Q: What does TM give for orthorhombic CaZn<sub>4</sub>Se<sub>4</sub>Te in Imm2 (under +4.5% shear between [100] and [010])?
A: The calculated smallest direct gap is 1.202 eV.

Task: estimate the DFT (PBEsol) result for tetragonal K<sub>2</sub>AsF<sub>5</sub> in I4mm (remark: doubtful).
Answer: hole conductivity effective mass (directional harmonic mean) 5.547 m₀

Q: What does PBEsol+D3(BJ) give for tetragonal AgGa<sub>2</sub>Ge in P4/mmm (remark: doubtful)?
A: The ⟨v<sub>F</sub>⟩ is 11.55 10⁵ m/s.

Q: What does SevenNet-0 (machine-learned potential) give for orthorhombic Li<sub>2</sub>GeO<sub>3</sub> in P2<sub>1</sub>2<sub>1</sub>2<sub>1</sub>?
A: The K<sub>0</sub> is 65 GPa.

Task: estimate the DFT (r2SCAN) result for Ti3AlC2 in P63/mmc.
Answer: density of electronic states g(E) within roughly 0.4 eV on either side of the Fermi level 0.300 states/eV per atom

Q: What does DFT (PBEsol) give for monoclinic LiSbO<sub>2</sub> in C2/c?
A: The atomic volume is 15.3 Å³ per atom.

Task: estimate the hybrid DFT (HSE06) result for orthorhombic BaSr<sub>3</sub>SnGe<sub>3</sub> in Pmm2 (remark: without LO-TO splitting).
Answer: highest-frequency Γ mode without LO–TO splitting 191 1/cm

Q: What does hybrid DFT (HSE06) give for L12 Pt3Ag in Pm-3m (+1.6% biaxial strain in the (001) plane) (remark: without LO-TO splitting)?
A: The highest-frequency Γ mode without LO–TO splitting is 202 1/cm.

Task: estimate the DFT (LDA) result for orthorhombic Ru in Fmm2.
Answer: density of electronic states g(E) within roughly 0.2 eV on either side of the Fermi level 0.752 states/eV per atom, ⟨v<sub>F</sub>⟩ 6.051 10⁵ m/s and energy with respect to the hexagonal close-packed structure 122.1 meV atom⁻¹

Task: estimate the DFT (r2SCAN) result for orthorhombic RbLiHgTe<sub>2</sub> in Cmme.
Answer: crystal density 5.184 g/cc, average distance from each atom to its closest neighbor 2.937 Å, a 6.542 Å, b lattice parameter 15.63 Å, unit-cell edge length c 6.867 Å and average nearest-neighbor distance around Rb (CN = 16) 4.226 Å

Q: What does MACE-MPA-0+D3(BJ) (machine-learned potential) give for tetragonal ZnIn<sub>2</sub>GeN<sub>4</sub> in I-42m?
A: The wavenumber of the lowest-lying optical phonon at the Brillouin zone centre (negative if imaginary) is 123.1 1/cm.

Q: What does vdW-DF-cx give for monoclinic PtS<sub>2</sub>Cl<sub>2</sub> in C2/m (remark: doubtful)?
A: The hole conductivity effective mass (directional harmonic mean) is 0.561 m₀.

Q: What does hybrid DFT (HSE06) give for CoRh2Au in I-4m2 (remark: doubtful: the result may have an error that comes from the set-up or the analysis)?
A: The wavenumber of the lowest-lying optical phonon at the Brillouin zone centre (negative if imaginary) is 114.3 1/cm.

Task: estimate the GW (G0W0 from PBEsol) result for tetragonal KCaAs in P4/nmm.
Answer: calculated band gap 2.19 eV

Q: What does DFT (PBEsol) give for Cd3MgS3Se in R3m?
A: The static dielectric constant is 9.1.

Q: What does DFT (PBEsol) give for trigonal SnSi<sub>5</sub>C<sub>6</sub> in P3m1?
A: The electron band mass is 0.44 m₀.

Task: estimate the MACE-MPA-0 (machine-learned potential) result for rhombohedral Cd<sub>3</sub>Be<sub>2</sub>S<sub>4</sub>Se in R3m.
Answer: C44 11.52 GPa, Hill-averaged Poisson ratio 0.371, polycrystalline longitudinal sound velocity 4.345 km/s, transverse elastic wave velocity in the polycrystal 1.965 km/s and Θ<sub>D</sub> (elastic) 236.1 K

Task: estimate the SCAN result for rhombohedral Sn<sub>4</sub>S<sub>7</sub>Se in R3m (remark: doubtful).
Answer: hole conductivity effective mass (directional harmonic mean) 1.010 m₀

Task: estimate the hybrid DFT (HSE06) result for NiAs-type CrSe in P6<sub>3</sub>/mmc (remark: not the ground state).
Answer: atomic volume 19.3 Å³ per atom
Experimentally, CrSe (P63/mmc) has a volume of 17.97 Å³/atom (diffraction).

Task: estimate the PBE0 result for Sr3VPO8 in R3m (at 10 GPa) (remark: without LO-TO splitting).
Answer: highest-frequency Γ mode without LO–TO splitting 1087 1/cm

Q: What does DFT (r2SCAN) give for rhombohedral BaPdZn<sub>2</sub> in R-3m ((0001)-plane biaxial strain: +3.6%)?
A: The wavenumber of the lowest-lying optical phonon at the Brillouin zone centre (negative if imaginary) is 47.54 1/cm.

Q: What does vdW-DF-cx give for rhombohedral Ga<sub>2</sub>AlB<sub>2</sub>P<sub>5</sub> in R3m?
A: The formation energy from the elements is -0.22 eV/atom.

Task: estimate the DFT (r2SCAN) result for BaAg2HfSe2S2 in C2.
Answer: formation energy from the elements -1.27 eV/atom

Task: estimate the DFT (r2SCAN) result for cubic MoGe in Pm-3m (remark: doubtful).
Answer: ⟨v<sub>F</sub>⟩ 4.115 10⁵ m/s

Q: What does B3LYP give for PbGeSi2O8 in Immm?
A: The calculated smallest direct gap is 3.400 eV.

Task: estimate the MS1 result for tetragonal Zr<sub>3</sub>Pd<sub>4</sub>Sb<sub>4</sub> in I-42m.
Answer: atomic volume 22.6 Å³ per atom

Task: estimate the HSE06+D3 result for Ar in Pm-3n (at 6 GPa).
Answer: a 5.907 Å, crystal density 2.574 g/cc, average distance from each atom to its closest neighbor 3.041 Å, shortest Ar nearest-neighbour distance 2.954 Å, maximum first-shell bond length around argon 3.617 Å and relative volume change -43.07 %
Measurements on Ar (fcc, Fm-3m) at ambient pressure find a density of 1.77 g/cm³.

Task: estimate the MN15-L result for cubic MoCu<sub>3</sub> in Pm-3m (constrained to the MoZn<sub>3</sub> lattice).
Answer: net magnetic moment μ 0.98 μ_B/atom

Q: What does r2SCAN+SOC give for tetragonal HfNb<sub>3</sub>Ru<sub>2</sub>Zn<sub>2</sub> in I4mm?
A: The formation energy from the elements is -0.18 eV/atom.

Q: What does DFT (r2SCAN) give for hexagonal Mg<sub>3</sub>Zr in P-6m2?
A: The phonon resistivity ρ<sub>ph</sub> perpendicular to c at T = 300 K is 19.79 uOhm cm, the phonon resistivity ρ<sub>ph</sub> parallel to c at T = 300 K is 34.91 uOhm cm, the total EPC strength λ is 0.516 and the mean free path l<sub>e</sub> of conduction electrons at 300 K is 7.078 nm.

Q: What does hybrid DFT (HSE06) give for CsHHfF6 in P1 (on the lattice of TlHHfF6)?
A: The calculated smallest direct gap is 9.151 eV.

Q: What does DFT (PBEsol) give for monoclinic CsRb<sub>2</sub>Br<sub>3</sub>F<sub>6</sub> in C2/m?
A: The average nearest-neighbor distance around Rb (CN = 6) is 2.827 Å and the average nearest-neighbor distance around Cs (CN = 6) is 2.990 Å.